Relaxed structures from a DFT study of Re on Cd's site in CdSe (P63mc)

They can include metastable forms and reference structures, such as a clean host or a free molecule. Learned potentials proposed many of the starting structures, and made any amorphous part.

A periodic cell (Cd23ReSe24, charge +3, atomic moments summing to 1.7 μB), relaxed in r2SCAN+rVV10 with forces of up to 0.16 eV/Å left:
48
Lattice="8.6326 0 -7.0431 -4.3163 7.476 -7.0431 4.3163 7.476 7.0431" pbc="T T T"
Cd 2.091 8.66 -10.556
Se 4.294 4.975 -7.933
Se 2.159 8.726 -7.944
Se 6.465 8.733 -7.943
Re 8.62 2.489 -7.049
Cd 4.238 2.556 -6.966
Cd 2.152 6.237 -7.01
Cd 6.366 6.269 -7.036
Cd 4.311 9.978 -7.01
Cd 8.635 9.95 -7.006
Cd 6.487 13.6 -7.028
Se 8.641 2.484 -4.669
Se 2.146 6.246 -4.367
Se 6.465 6.239 -4.43
Se 0.014 9.977 -4.419
Se 4.317 9.979 -4.387
Se 8.628 9.951 -4.364
Se 6.481 13.704 -4.42
Se 4.315 2.51 -4.342
Se -2.167 6.218 -4.341
Cd 0.019 4.947 -3.625
Cd 4.314 5.024 -3.535
Cd 8.605 5.084 -3.518
Cd -2.047 8.688 -3.51
Cd 2.173 8.736 -3.514
Cd 6.458 8.728 -3.516
Cd 0.038 12.443 -3.511
Cd 8.607 12.438 -3.525
Cd 4.33 12.457 -3.509
Se 4.319 5 -0.899
Se 8.623 4.988 -0.904
Se 2.131 8.69 -0.874
Se 6.517 8.698 -0.875
Se 0.005 12.442 -0.878
Se 4.31 12.495 -0.869
Se 1.935 1.369 -0.775
Se 0.012 4.73 -0.789
Se 10.987 8.85 -0.785
Cd 4.324 9.96 -0.081
Cd 4.399 2.568 0.018
Cd 6.473 6.229 0.04
Cd 2.263 6.265 0.079
Cd 2.138 13.595 0.079
Se 4.314 9.956 2.59
Se 2.177 6.21 2.699
Se 6.49 6.229 2.681
Cd 2.171 8.734 3.425
Cd 6.448 8.722 3.424

A periodic cell (Cd23ReSe24, charge +1), relaxed in r2SCAN+rVV10 with forces of up to 0.12 eV/Å left:
48
Lattice="8.6326 0 -7.0431 -4.3163 7.476 -7.0431 4.3163 7.476 7.0431" pbc="T T T"
Se 2.147 8.744 -7.963
Se 6.456 8.707 -7.971
Se 4.289 4.98 -7.932
Cd 6.44 6.218 -7.068
Cd 6.497 13.694 -7.062
Cd 4.326 2.513 -7.005
Cd -2.188 6.216 -6.999
Cd 2.142 6.253 -7.047
Cd 8.622 9.936 -7.05
Cd 4.315 9.975 -7.037
Se 8.629 2.501 -4.649
Se 4.305 2.49 -4.363
Se -2.142 6.22 -4.359
Se 2.142 6.235 -4.397
Se 6.471 6.24 -4.43
Se 0.01 9.97 -4.417
Se 4.321 9.978 -4.398
Se 8.642 9.956 -4.399
Se 6.483 13.711 -4.425
Cd 6.488 1.246 -3.565
Cd 8.623 4.996 -3.569
Cd -2.158 8.735 -3.576
Cd 0.02 4.945 -3.527
Cd 4.314 5.003 -3.546
Cd 2.166 8.724 -3.524
Cd 6.477 8.726 -3.527
Cd 0.024 12.453 -3.526
Cd 4.325 12.472 -3.526
Cd 8.625 12.451 -3.535
Se 4.324 4.988 -0.898
Se 8.648 4.989 -0.922
Se 2.144 8.672 -0.879
Se 6.52 8.712 -0.883
Se 0.008 12.438 -0.881
Se 4.288 12.492 -0.881
Se 1.976 1.337 -0.801
Se 0.002 4.782 -0.81
Se 10.947 8.822 -0.823
Cd 4.324 9.96 -0.074
Re -0.013 2.488 -0.044
Cd 4.312 2.514 -0.01
Cd 2.185 6.199 0.036
Cd 6.483 6.221 0.001
Se 6.483 6.244 2.65
Se 4.325 9.967 2.576
Se 2.172 6.238 2.675
Cd 6.444 8.73 3.522
Cd 2.187 8.751 3.495

A periodic cell (Cd23ReSe24, charge +1, atomic moments summing to 1.6 μB), relaxed in r2SCAN+rVV10 with forces of up to 0.11 eV/Å left:
48
Lattice="8.6326 0 -7.0431 -4.3163 7.476 -7.0431 4.3163 7.476 7.0431" pbc="T T T"
Se 2.147 8.733 -7.952
Se 6.431 8.755 -7.987
Se 4.299 4.966 -7.913
Cd 6.501 13.685 -7.06
Cd 4.364 2.497 -6.983
Cd 2.156 6.24 -7.029
Cd 6.389 6.294 -7.03
Cd 8.609 9.928 -7.019
Cd 4.296 9.995 -7.023
Se 8.595 2.562 -4.676
Se 2.128 6.233 -4.377
Se 6.454 6.257 -4.397
Se 8.655 9.944 -4.367
Se -0.008 9.964 -4.428
Se 4.313 9.974 -4.386
Se 6.49 13.707 -4.423
Se 4.317 2.496 -4.338
Se -2.149 6.222 -4.35
Cd 6.499 1.236 -3.555
Cd -2.182 8.744 -3.589
Cd 0.01 4.965 -3.464
Cd 4.305 5.013 -3.522
Cd 8.614 5.014 -3.546
Cd 2.151 8.725 -3.519
Cd 6.472 8.737 -3.495
Cd 0.013 12.439 -3.52
Cd 8.625 12.444 -3.517
Cd 4.332 12.47 -3.525
Se 4.288 4.979 -0.874
Se 8.636 5.01 -0.902
Se 2.135 8.681 -0.87
Se 6.536 8.715 -0.85
Se -0.002 12.416 -0.877
Se 4.331 12.454 -0.882
Se 2.021 1.191 -0.819
Se 11.018 8.84 -0.774
Se -0.077 4.859 -0.737
Re 0.101 2.512 -0.075
Cd 4.298 2.487 -0.025
Cd 6.458 6.217 0.007
Cd 4.33 9.944 -0.049
Cd 2.175 6.228 0.072
Cd 2.157 13.586 0.053
Se 4.329 9.989 2.615
Se 2.169 6.249 2.704
Se 6.476 6.222 2.657
Cd 2.209 8.75 3.546
Cd 6.456 8.712 3.478

A periodic cell (Cd23ReSe24, charge -1), relaxed in r2SCAN+rVV10:
48
Lattice="8.6326 0 -7.0431 -4.3163 7.476 -7.0431 4.3163 7.476 7.0431" pbc="T T T"
Cd 6.432 8.799 -10.627
Cd 4.318 4.996 -10.541
Se 2.172 8.742 -7.963
Se 6.456 8.764 -7.978
Se 4.308 4.98 -7.895
Cd 6.453 6.28 -7.057
Cd 0.008 9.954 -7.057
Cd 4.37 2.493 -6.996
Cd 2.154 6.254 -7.039
Cd 4.319 10.006 -7.025
Cd 8.619 9.951 -7.015
Se 8.632 2.52 -4.739
Se 2.143 6.241 -4.38
Se 6.482 6.246 -4.404
Se 0.022 9.98 -4.408
Se 4.331 9.977 -4.379
Se 8.668 9.967 -4.358
Se 6.495 13.724 -4.408
Se 4.321 2.509 -4.345
Se -2.145 6.254 -4.347
Cd 6.539 1.286 -3.578
Cd 8.628 4.934 -3.554
Cd 2.159 1.242 -3.502
Cd 0.001 4.989 -3.458
Cd 4.326 5.023 -3.507
Cd 2.17 8.73 -3.493
Cd 6.492 8.726 -3.493
Cd 0.022 12.461 -3.498
Cd 4.343 12.478 -3.511
Se 4.274 4.982 -0.853
Se 8.662 5.017 -0.9
Se 0.006 12.448 -0.853
Se 4.333 12.438 -0.869
Se 2.06 1.236 -0.815
Se -0.03 4.845 -0.768
Se 2.145 8.68 -0.848
Se 6.54 8.696 -0.847
Se 11.028 8.889 -0.754
Re 0.124 2.518 -0.121
Cd 6.471 6.187 0.004
Cd 10.815 6.297 -0.023
Cd 4.342 9.931 -0.025
Cd 2.176 13.646 0.047
Cd 2.13 6.214 0.098
Se 4.348 9.996 2.633
Se 6.491 6.234 2.658
Se 2.17 6.27 2.74
Cd 2.214 8.774 3.608

A periodic cell (Cd23ReSe24, charge -1, atomic moments summing to 1.4 μB), relaxed in r2SCAN+rVV10:
48
Lattice="8.6326 0 -7.0431 -4.3163 7.476 -7.0431 4.3163 7.476 7.0431" pbc="T T T"
Cd 4.313 5.015 -10.56
Se 2.183 8.72 -7.979
Se 4.293 4.978 -7.911
Se 6.467 8.697 -7.941
Re 8.547 2.404 -7.121
Cd 6.501 6.184 -7.073
Cd 0.014 9.934 -7.054
Cd 8.615 9.966 -7.056
Cd 2.146 6.248 -7.032
Cd -2.15 6.285 -7.007
Cd 4.32 9.956 -7.025
Se 8.69 2.528 -4.677
Se 4.315 2.485 -4.366
Se 2.137 6.227 -4.375
Se 6.479 6.227 -4.412
Se 0.032 9.979 -4.395
Se 4.325 9.981 -4.379
Se 8.625 9.991 -4.401
Se 6.487 13.74 -4.426
Se -2.125 6.234 -4.349
Cd 6.572 1.314 -3.598
Cd -2.177 8.769 -3.553
Cd 8.638 4.949 -3.546
Cd 4.319 4.992 -3.517
Cd 2.17 8.721 -3.495
Cd 6.483 8.712 -3.519
Cd 0.03 12.464 -3.504
Cd 4.341 12.489 -3.519
Cd 2.156 1.26 -3.414
Cd 0.004 4.957 -3.416
Se 4.298 4.966 -0.867
Se 8.623 4.969 -0.893
Se 2.136 8.678 -0.851
Se 6.462 8.694 -0.876
Se 10.817 8.785 -0.876
Se 0.021 12.472 -0.857
Se 4.298 12.474 -0.871
Se 2.02 1.361 -0.747
Se 0.005 4.747 -0.75
Cd 2.119 6.17 0.035
Cd 6.456 6.201 0.015
Cd 10.783 6.245 -0.042
Cd 4.304 9.961 -0.022
Cd 8.602 9.962 0.026
Se 4.345 9.976 2.63
Se 2.177 6.242 2.687
Se 6.492 6.263 2.667
Cd 2.166 8.754 3.492

A periodic cell (Cd23ReSe24, charge +5), relaxed in r2SCAN+rVV10 with forces of up to 0.14 eV/Å left:
48
Lattice="8.6326 0 -7.0431 -4.3163 7.476 -7.0431 4.3163 7.476 7.0431" pbc="T T T"
Cd 1.966 8.611 -10.503
Se 4.299 4.983 -7.954
Se 2.169 8.711 -7.928
Se 6.465 8.792 -7.936
Re 8.625 2.509 -7.03
Cd 4.105 2.613 -6.952
Cd 2.168 6.239 -6.98
Cd 6.25 6.38 -6.995
Cd 4.301 9.989 -7.006
Cd 8.632 9.976 -6.978
Cd 0.215 10.122 -6.971
Cd 6.442 13.498 -6.99
Se 8.636 2.481 -4.721
Se 4.309 2.545 -4.357
Se 2.15 6.267 -4.352
Se 6.442 6.256 -4.424
Se 0.007 9.993 -4.4
Se 4.287 9.992 -4.395
Se 6.459 13.705 -4.415
Se -2.201 6.228 -4.338
Se 8.578 9.962 -4.348
Cd 0.011 4.968 -3.763
Cd 4.305 5.046 -3.521
Cd 8.577 5.191 -3.467
Cd -1.982 8.656 -3.468
Cd 2.164 8.749 -3.497
Cd 6.408 8.744 -3.508
Cd 0.038 12.447 -3.481
Cd 4.32 12.447 -3.486
Cd 8.583 12.444 -3.534
Se 4.3 5.017 -0.902
Se 8.574 4.988 -0.89
Se 2.114 8.727 -0.869
Se 6.476 8.683 -0.875
Se -0.012 12.466 -0.868
Se 4.357 12.477 -0.86
Se 1.864 1.427 -0.75
Se -0.01 4.674 -0.758
Se 11.058 8.891 -0.725
Cd 4.314 9.958 -0.056
Cd 6.45 6.235 0.067
Cd 2.327 6.347 0.119
Cd 2.166 13.454 0.115
Se 4.282 9.941 2.622
Se 2.175 6.177 2.71
Se 6.482 6.201 2.699
Cd 2.105 8.713 3.313
Cd 6.458 8.708 3.275

A periodic cell (Cd23ReSe24, atomic moments summing to 0.7 μB), relaxed in r2SCAN+rVV10:
48
Lattice="8.6326 0 -7.0431 -4.3163 7.476 -7.0431 4.3163 7.476 7.0431" pbc="T T T"
Se 2.15 8.736 -7.969
Se 6.447 8.743 -7.989
Se 4.292 4.974 -7.924
Cd 6.432 6.259 -7.073
Cd 4.358 2.491 -7.016
Cd 2.144 6.245 -7.049
Cd 8.617 9.94 -7.048
Cd 4.307 9.989 -7.044
Se 8.613 2.52 -4.688
Se 4.304 2.493 -4.367
Se -2.146 6.227 -4.363
Se 2.133 6.229 -4.395
Se 6.467 6.242 -4.426
Se 0.002 9.967 -4.425
Se 4.318 9.972 -4.4
Se 8.654 9.955 -4.393
Se 6.486 13.711 -4.432
Cd 6.504 1.259 -3.58
Cd 8.62 4.965 -3.571
Cd -2.201 8.76 -3.599
Cd 0.002 4.96 -3.476
Cd 4.314 5.005 -3.536
Cd 2.156 8.721 -3.525
Cd 6.482 8.724 -3.524
Cd 0.014 12.449 -3.525
Cd 4.33 12.472 -3.536
Cd 8.626 12.455 -3.529
Se 4.291 4.978 -0.884
Se 8.647 5.002 -0.919
Se 2.143 8.674 -0.878
Se 6.525 8.706 -0.878
Se 0.005 12.437 -0.88
Se 4.313 12.456 -0.891
Se 2.017 1.249 -0.819
Se -0.046 4.835 -0.779
Se 10.987 8.846 -0.797
Re 0.061 2.505 -0.086
Cd 4.33 9.943 -0.058
Cd 4.296 2.48 -0.029
Cd 2.141 6.2 0.049
Cd 6.468 6.205 -0.012
Cd 10.812 6.26 -0.042
Cd 2.156 13.657 0.035
Se 6.478 6.231 2.638
Se 4.334 9.979 2.599
Se 2.166 6.253 2.693
Cd 6.455 8.713 3.532
Cd 2.2 8.758 3.55

A periodic cell (Cd23ReSe24, atomic moments summing to 2.4 μB), relaxed in r2SCAN+rVV10:
48
Lattice="8.6326 0 -7.0431 -4.3163 7.476 -7.0431 4.3163 7.476 7.0431" pbc="T T T"
Cd 6.394 8.774 -10.673
Cd 2.148 8.694 -10.577
Se 6.451 8.721 -8.012
Se 4.347 4.954 -7.929
Se 2.146 8.707 -7.934
Cd 2.181 6.207 -7.063
Cd 6.516 6.221 -7.091
Cd 4.36 2.466 -7.011
Cd -2.18 6.262 -7.046
Cd 4.311 9.947 -7.043
Cd 8.603 9.943 -7.042
Cd 6.448 13.626 -7.049
Se 8.493 2.532 -4.636
Se 4.313 2.512 -4.369
Se -2.14 6.238 -4.385
Se 2.159 6.24 -4.414
Se 6.478 6.256 -4.441
Se 8.666 9.935 -4.384
Se -0.03 9.976 -4.45
Se 4.315 9.968 -4.401
Se 6.478 13.675 -4.405
Cd 8.625 4.979 -3.579
Cd 2.132 8.734 -3.553
Cd 0.033 4.99 -3.479
Cd 4.33 5.019 -3.535
Cd 6.48 8.728 -3.516
Cd 0.003 12.449 -3.523
Cd 8.645 12.441 -3.535
Cd 4.318 12.456 -3.512
Cd 10.832 8.729 -3.426
Se 2.044 1.311 -0.897
Se 4.322 5.005 -0.889
Se 8.61 4.952 -0.928
Se 2.144 8.738 -0.905
Se 6.5 8.725 -0.869
Se 0.003 12.439 -0.875
Se 4.301 12.481 -0.87
Se 0.087 4.88 -0.792
Se 10.932 8.715 -0.737
Re 0.01 2.492 -0.06
Cd 4.295 2.501 -0.064
Cd 6.484 6.226 0
Cd 2.208 6.281 0.03
Cd 4.316 9.973 -0.028
Se 6.477 6.228 2.648
Se 4.302 9.99 2.627
Se 2.169 6.254 2.674
Cd 6.465 8.734 3.468

A periodic cell (Cd23ReSe24, atomic moments summing to 4.1 μB), relaxed in r2SCAN+rVV10:
48
Lattice="8.6326 0 -7.0431 -4.3163 7.476 -7.0431 4.3163 7.476 7.0431" pbc="T T T"
Se 4.32 4.971 -7.935
Se 2.155 8.715 -7.934
Se 6.474 8.718 -7.935
Cd 2.162 6.218 -7.06
Cd 6.489 6.213 -7.08
Cd -2.166 6.253 -7.052
Re 8.618 2.482 -7.038
Cd 4.315 9.96 -7.047
Se 8.632 2.484 -4.475
Se 4.322 2.498 -4.398
Se -2.153 6.243 -4.404
Se 2.168 6.236 -4.411
Se 6.49 6.234 -4.43
Se 0.004 9.977 -4.423
Se 4.323 9.973 -4.404
Se 8.638 9.967 -4.405
Se 6.478 13.705 -4.417
Cd 6.482 1.242 -3.535
Cd 2.159 1.257 -3.527
Cd 0.009 4.991 -3.541
Cd 4.335 4.999 -3.54
Cd 8.636 4.972 -3.544
Cd -2.153 8.74 -3.535
Cd 2.158 8.73 -3.54
Cd 6.48 8.718 -3.531
Cd 4.324 12.464 -3.525
Cd 8.639 12.462 -3.54
Se 2.092 1.295 -0.864
Se 0.008 4.898 -0.879
Se 4.311 4.989 -0.893
Se 8.624 4.974 -0.898
Se 2.146 8.709 -0.893
Se 6.469 8.713 -0.886
Se 10.835 8.752 -0.855
Se 0 12.463 -0.885
Se 4.305 12.464 -0.88
Cd 4.312 2.494 -0.029
Cd 2.146 6.219 -0.005
Cd 6.471 6.22 -0.002
Cd 10.781 6.224 -0.023
Cd -0.001 9.968 -0.009
Cd 4.304 9.962 -0.012
Cd 8.624 9.958 -0.001
Se 2.161 6.233 2.643
Se 6.483 6.24 2.644
Se 4.314 9.971 2.631
Cd 4.324 4.987 3.511
Cd 2.162 8.724 3.528

A periodic cell (Cd23ReSe24, charge +2, atomic moments summing to 0.9 μB), relaxed in r2SCAN+rVV10 with forces of up to 0.10 eV/Å left:
48
Lattice="8.6326 0 -7.0431 -4.3163 7.476 -7.0431 4.3163 7.476 7.0431" pbc="T T T"
Cd 2.144 8.686 -10.58
Se 6.452 8.715 -7.95
Se 4.29 4.973 -7.922
Se 2.145 8.733 -7.947
Cd 4.289 2.53 -6.968
Cd 2.144 6.243 -7.021
Cd 6.411 6.233 -7.049
Cd 8.62 9.939 -7.016
Cd 4.306 9.978 -7.021
Cd 6.489 13.645 -7.036
Se 8.624 2.492 -4.644
Se 2.145 6.239 -4.377
Se 6.471 6.236 -4.423
Se 8.641 9.949 -4.371
Se 0.012 9.979 -4.425
Se 4.321 9.976 -4.389
Se 6.481 13.7 -4.417
Se 4.312 2.497 -4.333
Se -2.151 6.217 -4.337
Cd 0.028 4.941 -3.562
Cd 4.316 5.015 -3.534
Cd 8.625 5.041 -3.542
Cd -2.09 8.713 -3.534
Cd 2.168 8.73 -3.52
Cd 6.47 8.722 -3.517
Cd 0.026 12.448 -3.51
Cd 8.616 12.441 -3.521
Cd 4.328 12.462 -3.509
Se 4.326 5.003 -0.892
Se 8.633 4.994 -0.909
Se 2.128 8.681 -0.877
Se 6.523 8.71 -0.872
Se -0.001 12.436 -0.872
Se 4.293 12.493 -0.866
Se 1.955 1.338 -0.769
Se -0.007 4.755 -0.792
Se 10.974 8.848 -0.799
Cd 4.321 9.959 -0.08
Re -0.002 2.489 -0.009
Cd 4.344 2.544 -0.007
Cd 6.48 6.234 0.036
Cd 2.226 6.235 0.06
Cd 2.125 13.648 0.069
Se 4.316 9.963 2.585
Se 2.178 6.231 2.686
Se 6.485 6.24 2.681
Cd 2.186 8.744 3.49
Cd 6.443 8.734 3.476

A periodic cell (Cd23ReSe24, charge +2, atomic moments summing to 2.5 μB), relaxed in r2SCAN+rVV10 with forces of up to 0.13 eV/Å left:
48
Lattice="8.6326 0 -7.0431 -4.3163 7.476 -7.0431 4.3163 7.476 7.0431" pbc="T T T"
Se 2.145 8.729 -7.953
Se 6.438 8.772 -7.979
Se 4.296 4.978 -7.924
Cd 6.506 13.641 -7.055
Cd 4.318 2.53 -6.992
Cd 2.152 6.237 -7.015
Cd 6.356 6.321 -7.035
Cd 8.624 9.93 -7.01
Cd 4.291 9.995 -7.017
Se 8.633 2.56 -4.673
Se 4.317 2.509 -4.355
Se 2.128 6.24 -4.365
Se 6.448 6.26 -4.415
Se 8.643 9.948 -4.36
Se 0.004 9.967 -4.434
Se 4.315 9.978 -4.388
Se 6.492 13.716 -4.429
Se -2.154 6.216 -4.343
Cd -2.121 8.72 -3.565
Cd 6.446 1.219 -3.54
Cd 0.01 4.955 -3.517
Cd 4.305 5.023 -3.526
Cd 8.595 5.063 -3.531
Cd 2.162 8.734 -3.512
Cd 6.463 8.738 -3.497
Cd 0.027 12.437 -3.513
Cd 8.617 12.446 -3.522
Cd 4.339 12.466 -3.521
Se 4.291 4.977 -0.884
Se 8.631 5.004 -0.904
Se 2.141 8.682 -0.865
Se 6.537 8.701 -0.856
Se 0.009 12.414 -0.876
Se 4.337 12.453 -0.88
Se 1.978 1.199 -0.807
Se 11.022 8.827 -0.784
Se -0.078 4.854 -0.724
Cd 4.336 9.941 -0.052
Re 0.061 2.516 -0.049
Cd 4.319 2.507 -0.016
Cd 6.458 6.212 0.019
Cd 2.206 6.24 0.08
Cd 2.166 13.557 0.068
Se 4.338 9.974 2.618
Se 2.173 6.229 2.709
Se 6.486 6.215 2.662
Cd 2.197 8.745 3.473
Cd 6.467 8.7 3.462

A periodic cell (Cd23ReSe24, charge +4, atomic moments summing to 0.9 μB), relaxed in r2SCAN+rVV10:
48
Lattice="8.6326 0 -7.0431 -4.3163 7.476 -7.0431 4.3163 7.476 7.0431" pbc="T T T"
Cd 2.063 8.638 -10.545
Se 4.301 4.966 -7.948
Se 2.161 8.72 -7.943
Se 6.463 8.746 -7.932
Re 8.631 2.5 -7.038
Cd 2.162 6.238 -7.006
Cd 6.326 6.295 -7.018
Cd 4.305 9.98 -7.007
Cd 8.633 9.956 -6.995
Cd 6.474 13.532 -7.009
Cd 4.187 2.569 -6.947
Se 8.642 2.479 -4.707
Se 6.461 6.243 -4.426
Se 2.156 6.251 -4.374
Se 8.625 9.949 -4.36
Se 0.013 9.98 -4.429
Se 4.312 9.98 -4.392
Se 6.475 13.695 -4.421
Se 4.321 2.518 -4.34
Se -2.169 6.212 -4.346
Cd 0.034 4.948 -3.678
Cd 4.316 5.03 -3.533
Cd 8.605 5.133 -3.5
Cd -1.99 8.656 -3.477
Cd 2.173 8.734 -3.521
Cd 6.452 8.735 -3.519
Cd 0.033 12.441 -3.506
Cd 8.606 12.437 -3.536
Cd 4.327 12.452 -3.504
Se 4.323 5.012 -0.905
Se 8.603 4.986 -0.902
Se 2.123 8.711 -0.887
Se 6.503 8.693 -0.88
Se 0.005 12.446 -0.882
Se 4.335 12.482 -0.87
Se 1.897 1.38 -0.751
Se -0.022 4.692 -0.785
Se 11.033 8.884 -0.764
Cd 4.322 9.959 -0.071
Cd 4.439 2.598 0.02
Cd 6.469 6.237 0.051
Cd 2.307 6.311 0.085
Cd 2.155 13.548 0.085
Se 4.309 9.947 2.599
Se 2.181 6.198 2.687
Se 6.485 6.215 2.69
Cd 2.163 8.722 3.399
Cd 6.46 8.719 3.357

A periodic cell (Cd23ReSe24, atomic moments summing to 4.1 μB), relaxed in r2SCAN+rVV10:
48
Lattice="8.6326 0 -7.0431 -4.3163 7.476 -7.0431 4.3163 7.476 7.0431" pbc="T T T"
Cd 6.478 8.722 -10.544
Se 4.297 4.958 -7.934
Se 2.128 8.726 -7.924
Se 6.449 8.712 -7.906
Cd 2.15 6.225 -7.069
Cd 6.451 6.205 -7.06
Cd 8.62 9.948 -7.03
Cd 4.291 9.976 -7.042
Se 4.31 2.487 -4.411
Se 8.626 2.483 -4.421
Se -2.171 6.236 -4.404
Se 2.159 6.236 -4.42
Se 6.473 6.214 -4.414
Se -0.017 9.962 -4.421
Se 4.313 9.963 -4.399
Se 8.641 9.953 -4.383
Se 6.469 13.707 -4.416
Cd 0.001 4.98 -3.572
Cd 6.456 1.236 -3.52
Cd 4.309 4.98 -3.537
Cd 8.631 4.982 -3.513
Cd 2.143 8.725 -3.537
Cd 6.472 8.706 -3.535
Cd 10.804 8.73 -3.469
Cd 4.314 12.461 -3.538
Cd 8.62 12.454 -3.536
Se 2.07 1.234 -0.891
Se -0.016 4.938 -0.901
Se 4.279 4.961 -0.889
Se 8.637 4.998 -0.873
Se 2.139 8.709 -0.891
Se 6.486 8.69 -0.888
Se -0.035 12.435 -0.883
Se 4.302 12.451 -0.89
Se 10.926 8.82 -0.816
Cd 4.25 2.461 -0.026
Cd 2.134 6.221 0.006
Cd 6.444 6.193 -0.014
Cd 10.791 6.291 -0.026
Cd 4.319 9.944 -0.032
Cd 8.654 9.932 -0.022
Cd 2.13 13.665 -0.006
Re 0.117 2.584 0.079
Se 6.461 6.214 2.634
Se 4.309 9.963 2.612
Se 2.146 6.246 2.655
Cd 4.3 4.973 3.513
Cd 6.467 8.715 3.482

A periodic cell (Cd47ReSe48, charge +3, atomic moments summing to 1.7 μB), relaxed in r2SCAN+rVV10:
96
Lattice="0 0 14.0861 12.9489 7.476 0 0 14.9521 0" pbc="T T T"
Cd 4.405 2.57 0.041
Cd 6.488 6.239 0.027
Cd 4.316 9.969 0.007
Cd 6.463 13.709 0.029
Cd 10.675 13.741 0.04
Cd 12.945 17.43 0.028
Cd 10.815 21.067 0.043
Cd 2.269 6.267 0.064
Cd 8.553 10.045 0.065
Cd 2.132 13.589 0.067
Se 0.006 2.493 2.356
Se 4.319 9.969 2.642
Se 10.767 13.702 2.648
Se 8.636 17.443 2.632
Se 4.329 2.515 2.65
Se 2.176 6.223 2.668
Se 6.482 6.234 2.656
Se 0.003 9.961 2.657
Se 8.633 9.989 2.668
Se 2.146 13.694 2.67
Se 6.47 13.71 2.658
Se 10.809 21.164 2.651
Cd 10.702 8.659 3.535
Cd 12.938 12.575 3.536
Cd 2.269 16.149 3.54
Cd 6.499 16.194 3.547
Cd 10.787 16.218 3.546
Cd 8.621 19.921 3.545
Cd 4.347 4.999 3.574
Cd 2.166 8.745 3.553
Cd 6.456 8.716 3.552
Cd 0 12.427 3.576
Cd 4.335 12.444 3.555
Cd 8.606 12.48 3.576
Se 2.152 1.252 6.148
Se 0.001 4.97 6.144
Se 10.805 8.725 6.146
Se 4.319 4.982 6.202
Se 2.163 8.714 6.183
Se 6.48 8.727 6.184
Se 0.001 12.459 6.204
Se 4.311 12.459 6.186
Se 8.636 12.46 6.204
Se 6.469 16.203 6.178
Se 10.792 16.186 6.178
Se 8.643 19.938 6.178
Cd 0.004 2.49 7.002
Cd 2.161 6.229 7.041
Cd 6.487 6.234 7.041
Cd 0.001 9.956 7.041
Cd 8.634 9.967 7.043
Cd 2.161 13.704 7.045
Cd 6.468 13.711 7.042
Cd 8.635 17.442 7.038
Cd 10.792 21.179 7.05
Cd 4.318 9.966 7.056
Cd 10.794 13.706 7.051
Cd 4.322 17.444 7.052
Se 0.003 2.487 9.659
Se 2.157 6.23 9.707
Se 6.485 6.235 9.684
Se 10.791 6.233 9.715
Se 0.005 9.956 9.683
Se 4.319 9.966 9.703
Se 8.635 9.961 9.708
Se 2.164 13.706 9.71
Se 6.468 13.708 9.684
Se 10.802 13.699 9.715
Se 4.314 17.439 9.716
Se 8.635 17.441 9.686
Cd 2.153 1.242 10.456
Cd 0.01 4.971 10.456
Cd 4.336 4.995 10.514
Cd 10.795 8.726 10.455
Cd 0.003 12.435 10.514
Cd 8.616 12.468 10.511
Cd 6.489 16.19 10.542
Cd 10.791 16.209 10.537
Cd 8.622 19.923 10.541
Cd 2.161 8.732 10.555
Cd 6.464 8.715 10.555
Cd 4.33 12.45 10.553
Se 4.324 4.993 13.169
Se 8.643 5.006 13.196
Se 2.141 8.702 13.207
Se 6.504 8.725 13.207
Se 0.004 12.448 13.168
Se 4.303 12.485 13.206
Se 8.619 12.46 13.166
Se 6.45 16.188 13.197
Se 10.805 16.176 13.193
Se 1.942 1.362 13.307
Se 11.013 8.852 13.301
Se 12.947 12.209 13.307
Re 0.004 2.491 14.074
Cd 8.631 17.442 14.082
